Crystal & Symmetry & expt. & Theory & Bulk modulus B_0 [GPa] \\
\hline
LuCuZn2Te4 (lutetium copper zinc telluride) & R3m & - & r2SCAN+rVV10 & 52 \\
magnesium antimonide (Mg3Sb2) & P2/m & Mg3Sb2 (trigonal CaAl2Si2-type, P-3m1): bulk modulus 38 GPa (300 K, equation of state fit to powder XRD) & r2SCAN & 40 \\
zirconium triselenide (ZrSe3) & P21/m & - & r2SCAN+rVV10 & 38 \\
NaBa4Be2Ti2B6O18Cl3 & P42nm & - & PBEsol & 53 \\